{"compound": "Na₂SnGeCl₆", "space_group": "R3", "system": "uniaxially strained by -1% along [1-100]", "method": "PBEsol0", "calculated min. direct gap [eV]": 5.341}
{"compound": "Ba2TiPtO6", "space_group": "Fm-3m", "method": "HSE06", "calculated min. direct gap [eV]": 2.464}
{"compound": "Si2C3", "space_group": "I-4m2", "system": "at 2.5 GPa", "method": "DD-r2SCANH", "calculated min. direct gap [eV]": 2.817}
{"compound": "Cu₃TaS₃Se", "space_group": "R3m", "system": "in the Cu₃VS₃Se lattice", "method": "TASK", "calculated min. direct gap [eV]": 2.626}
{"compound": "tI16-B₂CO", "system": "under an applied pressure of 2.5 GPa", "method": "HSE06", "calculated min. direct gap [eV]": 4.972}
{"compound": "BN", "space_group": "Fmm2", "system": "under an applied pressure of 1 GPa", "method": "evGW0@r2SCAN", "calculated min. direct gap [eV]": 6.649, "experiment": "BN (hexagonal (layered), P63/mmc): smallest direct gap = 6.42 eV (film, 300 K, photocurrent excitation spectroscopy)"}
{"compound": "Pb3CdS2Se2", "space_group": "R3m", "system": "-4.5% uniaxial strain along [11-20]", "method": "HSE06", "calculated min. direct gap [eV]": 1.267, "strain energy [meV atom⁻¹]": 5.009, "tension-positive uniaxial stress [GPa]": -2.170}
{"compound": "MgS₂", "space_group": "Pa-3", "system": "(001)-plane biaxial strain: +2%", "method": "r2SCAN0", "calculated min. direct gap [eV]": 4.716}
{"compound": "CdAl₂Te₄", "space_group": "P-42m", "method": "HSE06", "calculated min. direct gap [eV]": 2.236}
{"compound": "YSc₂InN₄", "space_group": "I4/mmm", "method": "vdW-DF", "calculated min. direct gap [eV]": 0.758}
{"compound": "Al₂BAs₃", "space_group": "I-4m2", "system": "(001)-plane biaxial strain: +1.5%", "method": "r2SCAN+D3(BJ)", "calculated min. direct gap [eV]": 1.089}
{"compound": "SnGeSi₆", "space_group": "Pmm2", "system": "under an applied pressure of 3 GPa", "method": "HSE06", "calculated min. direct gap [eV]": 0.795}
{"compound": "Hf3ZrO8", "space_group": "P-4m2", "method": "HSE06", "calculated min. direct gap [eV]": 6.062}
{"compound": "SrBiBS4", "space_group": "C2/m", "method": "DD-r2SCANH", "calculated min. direct gap [eV]": 3.073}
{"compound": "zircon-type LuVO₄", "space_group": "I4₁/amd", "method": "r2SCAN", "calculated min. direct gap [eV]": 3.323, "experiment": "band gap = 3.79 eV (normal-incidence reflectance maximum)"}
{"compound": "AgGaTe₂O₈", "space_group": "C2/m", "system": "in the AgInTe₂O₈ lattice", "method": "r2SCAN50", "calculated min. direct gap [eV]": 5.742}
{"compound": "InAl₃P₄", "space_group": "P3m1", "system": "shear strain of +2.25% between the [0001] and [1-100] directions", "method": "HISS", "calculated min. direct gap [eV]": 2.864}
{"compound": "CdZn₂SSe₂", "space_group": "Imm2", "system": "in the MgZn₂SSe₂ lattice", "method": "PBE0", "calculated min. direct gap [eV]": 2.898}
{"compound": "rhombohedral Al4C3", "space_group": "R-3m", "system": "-4.5% uniaxial strain along [1-100]", "method": "optB88-vdW", "calculated min. direct gap [eV]": 1.959}
{"compound": "delafossite YCuO₂", "space_group": "R-3m", "system": "shear strain of +3% between the [11-20] and [1-100] directions", "method": "HSE06", "calculated min. direct gap [eV]": 4.050}
{"compound": "SbSeI", "space_group": "P63mc", "method": "PBEsol+D3", "calculated min. direct gap [eV]": 1.206}
{"compound": "Li2CdSiSe2STe", "space_group": "Cm", "system": "+2.4% biaxial strain in the (001) plane", "method": "DD-r2SCANH", "calculated min. direct gap [eV]": 3.032}
{"compound": "ZnO", "space_group": "F-43m", "system": "uniaxially strained by -1.6% along [110]", "method": "optB86b-vdW", "calculated min. direct gap [eV]": 0.641, "experiment": "unstrained ZnO (zinc blende, F-43m): band gap = 3.27 eV"}
{"compound": "RbBiS₂", "space_group": "R3m", "method": "DD-r2SCANH", "calculated min. direct gap [eV]": 2.650}